Simulation summary

- orthorhombic MgCd2ZnTe4 in No. 47, at a pressure of 3 GPa: DFT-HSE06 calculated band gap 0.00 eV
- trigonal CuBiO2 in No. 156, at a pressure of 4 GPa: GW (G0W0@PBE) calculated band gap 1.44 eV
- MgZnGe2O6 in R3: HSE06@PBE calculated band gap 4.87 eV
- CuSnAl in Fmmm: DFT-PBE calculated band gap 0.00 eV
- trigonal platinum(IV) selenide in No. 164, same cell size and shape as SnSe2: rev-vdW-DF2 calculated band gap 0.35 eV [expt.: PtSe2 (1T, P-3m1): band gap 0.62 eV (film, bilayer, scanning tunneling spectroscopy)]
- cubic MgRh2Al in No. 225: DFT-r2SCAN calculated band gap 0.00 eV
- rhombohedral Li2ZrWO6 in No. 146: HSEsol calculated band gap 4.44 eV
- cinnabar (mercury(II) sulfide) in No. 154: PBE+D3(BJ) (remark: doubtful) calculated band gap 1.22 eV [expt.: band gap 2.0 eV]
- rhombohedral perovskite potassium metaniobate, uniaxial strain ∥ [11-20]: -2.4%: GW (G0W0@PBE) calculated band gap 3.21 eV
- tetragonal Na8IrPtO8 in No. 83, uniaxial strain ∥ [110]: +3.6%: vdW-DF2 (remark: doubtful: a missing or small moment may come from starting with too little spin, or none) calculated band gap 0.00 eV
- monoclinic InGa3O6 in No. 8: HSE06@PBE calculated band gap 2.89 eV [expt.: (In0.25Ga0.75)2O3 (alloy): band gap 4.55 eV (PLD film)]
- 1T-TaS2 in P-3m1: DFT (LDA) calculated band gap 0.00 eV
- trigonal Sr3SnSe in No. 156: DFT-PBEsol calculated band gap 0.46 eV
- rhombohedral lanthanum aluminum oxide: HSE06+D3(BJ) calculated band gap 5.55 eV [expt.: band gap 5.6 eV (perovskite)]
- trigonal Ti2Pt2SSe7 in No. 156, +3.6% [1-100]/[11-20] shear strain: PBE+D3(BJ) calculated band gap 0.00 eV
- rhombohedral Al4GaN5 in No. 166: DFT-PBE calculated band gap 3.25 eV
- BaSrTi2O6 in R3m: HSE03 calculated band gap 3.30 eV [expt.: Ba0.5Sr0.5TiO3 (alloy, Pm-3m): optical gap 3.96 eV (film)]
- BaAl2TiO6 in R32: DFT-PBEsol calculated band gap 1.56 eV
- trigonal Ga7AlN8 in No. 156: DFT-PBEsol calculated band gap 2.06 eV
- rock-salt thallous bromide in No. 225: PBEsol0 calculated band gap 3.12 eV [expt.: TlBr (cubic, Pm-3m): band gap 2.68 eV (298 K)]
- tetragonal plumbous oxide: DFT-HSE06 calculated band gap 1.99 eV [expt.: band gap 1.9 eV (tetragonal, indirect)]
- monoclinic GeSi2N4 in No. 11, at a pressure of 15 GPa: revPBE+D3(BJ) calculated band gap 4.29 eV
- ZrGeO4 in Cmmm: GW (G0W0@PBEsol) calculated band gap 3.09 eV
- orthorhombic Sn3GeO8 in No. 71, +1.5% uniaxial deformation along [010], cell otherwise fixed: DFT-PBEsol calculated band gap 0.23 eV
- rhombohedral PbSnSSe in No. 160, +4.5% [1-100]/[0001] shear strain: DFT-HSE06 calculated band gap 0.44 eV
- cubic MgCdCo4O8 in No. 216, +1.5% (110) biaxial strain: SCAN calculated band gap 1.78 eV
- Bi2Te2Se, freestanding sheet: DFT-r2SCAN calculated band gap 1.15 eV
- tetragonal lead disulfide in No. 140, -1% (100) biaxial strain: SCAN calculated band gap 0.15 eV
- SnSiO4 in Pmmm, at 10 GPa: HSE06@PBE calculated band gap 3.83 eV
- rhombohedral Sc2InGaSe6 in No. 146: DFT (LDA) calculated band gap 0.23 eV
- MgGa2S2Se2 in C2: PBE0@PBE calculated band gap 3.95 eV
- trigonal PdNiIn3 in No. 156, uniaxial strain ∥ [11-20]: +0.75%: WC calculated band gap 0.00 eV